Simulation summary

LiZrIrSn (F-43m) | PET-MAD-S 1.6 (machine-learned potential) | volume: 16.9 Å³ per atom
HfAsSb (P4/nmm) | HSE | volume: 21.9 Å³ per atom
lithium tetrathioantimonate (I-42m) | vdW-DF3-opt2 | volume: 21.5 Å³ per atom
In4NAs3 (Pmm2) | r²SCAN | volume: 24.6 Å³ per atom
HfPdGa (P-6m2) | GGA-PBEsol | volume: 16.5 Å³ per atom [observed: HfPdGa (P-62c): volume = 16.99 Å³/atom (293 K, diffraction)]
In2Al2PAs3 (P-4m2) | r²SCAN | volume: 24.9 Å³ per atom
MoAu5 (C2/m) | r²SCAN | volume: 17.3 Å³ per atom
rock-salt niobium(IV) carbide | HSE | volume: 11.0 Å³ per atom [observed: volume = 11.16 Å³/atom (diffraction)]
TaAu (Cmme), at p = 5 GPa | DFT-LDA | volume: 16.6 Å³ per atom
Ta2Pd (P4/nmm) | PET-MAD-S 1.6 (machine-learned potential) | volume: 17.0 Å³ per atom
Pd3Zn (Pmmm) | GGA-PBEsol | volume: 14.2 Å³ per atom
germanium ditelluride (P41212) | r2SCAN+rVV10 | volume: 33.4 Å³ per atom
HfVTa4Nb4 (P-1) | r²SCAN | volume: 18.0 Å³ per atom
indium orthoniobate (C2/m) | GGA-PBEsol | volume: 14.2 Å³ per atom [observed: InNbO4 (P2/c): volume = 11.96 Å³/atom (diffraction)]
BeCdSSe (P3m1) | GGA-PBEsol | volume: 20.5 Å³ per atom
Zn6S2TeSe3 (P1), -0.75% uniaxial strain along [001] | GGA-PBEsol | volume: 22.0 Å³ per atom
B1 barium monoxide | SevenNet-l3i5 (machine-learned potential) | volume: 22.1 Å³ per atom
SnSe2 (P63/mmc) | rVV10 | volume: 26.5 Å³ per atom [observed: SnSe2 (P-3m1): volume = 25.73 Å³/atom (diffraction)]
B7P3As2Sb2 (R3m) | r²SCAN | volume: 14.0 Å³ per atom
Sr2SeBr2 (C2/m) | rVV10 | volume: 34.2 Å³ per atom
LaCoBN (P4/nmm) | GGA-PBEsol | volume: 12.5 Å³ per atom
CdHgSeTe (Pmm2) | PET-OMAD-S (machine-learned potential) | volume: 31.4 Å³ per atom
tungsten dinitride (P-6m2) | HSE | volume: 9.4 Å³ per atom [observed: WN2 (R-3m): volume = 13.18 Å³/atom (diffraction)]
Ba2TiSnO6 (Fm-3m), at p = 6 GPa | r²SCAN | volume: 13.0 Å³ per atom
NiCuGa2 (I-4m2) | SCAN+rVV10 | volume: 12.3 Å³ per atom
Zn2STe (P3m1), -1.2% biaxial strain in the (11-20) plane | Stillinger-Weber (force field) | volume: 23.9 Å³ per atom
Pb3SeTe2 (Immm) | DFT-LDA | volume: 31.2 Å³ per atom
HfSi2GeO8 (Cmm2) | GGA-PBEsol | volume: 9.4 Å³ per atom
stannite Cu2CdSiTe4 (I-42m), +1% isotropic strain within the (001) plane | GGA-PBEsol | volume: 27.5 Å³ per atom
ditungsten nitride (P63/mmc), +0.8% isotropic strain within the (0001) plane | r²SCAN | volume: 12.3 Å³ per atom
Zn2MnI6 (P-31m) | rVV10 | volume: 33.0 Å³ per atom
Y4PAsBi2 (P2/m) | BEEF-vdW | volume: 27.6 Å³ per atom